Computed values

TPSS gives L12 CoPd3 a net moment of 0.79 μB/atom. Measurements on CoPd3 (phase not stated) find a saturation moment per atom of 0.84 μB.
AM05 gives ordered Sn0.5Ge0.5N (I-42d) a volume of 14.5 Å³/atom.
DFT (r2SCAN) predicts that ordered NiSe0.25Te0.75 (P-3m1) (ordered, space group P-3m1, 50% unlike pairs) (remark: doubtful: it includes the strain energy of another functional's geometry) has an energy relative to the P-6m2 order of -0.828 meV/atom.
DFT-PBE gives TiRuO3 (R3c) a volume of 10.4 Å³/atom.
DFT-PBE gives TlIn3PAs3 (Amm2) a volume of 29.4 Å³/atom.
DFT-PBE predicts that Y3Fe6Al2 (Im-3m) has a largest spin moment on one atom of 1.960 μB.
PET-OMat-S+D3(BJ) (machine-learned potential) predicts that ordered AlSe0.25S0.75 (P-3m1) (ordered, space group P-3m1, 0% unlike pairs) has a volume of 22.2 Å³/atom.
DFT-PBE gives ScZnInO4 (R3m) ((0001) in-plane biaxial strain of -1%) a strain normal to the (0001) plane of 0.784 %.
PBE+D3(BJ) predicts that Se5Te (C2) ((010) in-plane biaxial strain of -3%) has a volume of 24.9 Å³/atom.
DFT-PBEsol predicts that Hf2TaC3 (C2/m) (ordered, space group C2/m, 44% unlike pairs) has a density of states within about 0.4 eV of the Fermi level of 0.226 states/eV per atom and an energy relative to the C2/m order with 50% unlike pairs of -7.403 meV/atom.
PET-OMat-S (machine-learned potential) gives MoN (P63/mmc) ((0001) in-plane biaxial strain of +0.8%) a volume of 10.2 Å³/atom. When unstrained MoN (P63mc) is measured, the volume is 10.01 Å³/atom (diffraction).
DFT (LDA) predicts that YScInN3 (Cm) (+4.5% shear, axes [001] and [010]) has a hole mass (harmonic mean over directions) of 0.447 m_e.
DFT (r2SCAN) gives Ba2SrTi3O9 (Pmm2) a mean electron mass of 0.66 m_e.
PBE+D3(BJ) predicts that moissanite-6H (SiC) (P63mc (form 2) before relaxation) has an energy of formation of -0.28 eV/atom. When it is measured, the formation enthalpy is -65.2 kJ/mol (6H, 298 K).
DFT-PBE gives RuCoSn2 (P21) ((010) in-plane biaxial strain of -0.5%) (remark: doubtful) a density of states within about 0.2 eV of the Fermi level of 0.518 states/eV per atom and a spin polarisation near the Fermi level of -49.16 %.
DFT-PBE predicts that IrLi3N (Pm-3m) has a density of states within about 0.2 eV of the Fermi level of 0.844 states/eV per atom, a spin polarisation near the Fermi level of -56.88 % and a largest spin moment on one atom of 0.942 μB.
PET-OMAD-S (machine-learned potential) gives Al2CS (P3m1) an elastic constant C44 of 43.52 GPa, a Poisson's ratio (Hill average) of 0.244, a longitudinal speed of sound in a polycrystal of 8.201 km/s, a transverse speed of sound in a polycrystal of 4.773 km/s and an elastic Debye temperature of 634.3 K.
DFT-PBE predicts that K2Fe5Sn3 (I4/mmm) has a lattice constant a of 4.519 Å and a lattice constant c of 21.84 Å.
PET-MAD-S 1.6 (machine-learned potential) predicts that Zr3CN (R-3) (uniaxial [0001] strain of -0.8%) has an energy relative to the unstrained cell of 0.809 meV/atom and a uniaxial stress, positive in tension of -2.127 GPa.
PBE+D3(BJ) predicts that AlP3N4 (Pmm2) has a theoretical band gap of 0.00 eV.
DFT-PBEsol predicts that Cs2SnI6 (Fm-3m) (remark: doubtful) has a shear modulus (Hill average) of 3.51 GPa, a Young's modulus (Hill average) of 9.55 GPa, an elastic constant C11 of 12.71 GPa, an elastic constant C12 of 10.84 GPa, an elastic constant C44 of 7.77 GPa and a Poisson's ratio (Hill average) of 0.361.
SCAN gives Ge3Si3N8 (Pm) a theoretical smallest direct gap of 3.822 eV.
DFT-PBE gives VWS4 (P-6m2) a density of states within about 0.2 eV of the Fermi level of 0.261 states/eV per atom, a spin polarisation near the Fermi level of -43.07 % and a largest spin moment on one atom of 0.950 μB.
PET-MAD-S 1.6 (machine-learned potential) predicts that HfWTi2Si4 (Pm) (uniaxial [100] strain of +0.8%) has an energy relative to the unstrained cell of 0.790 meV/atom and a uniaxial stress, positive in tension of 2.098 GPa.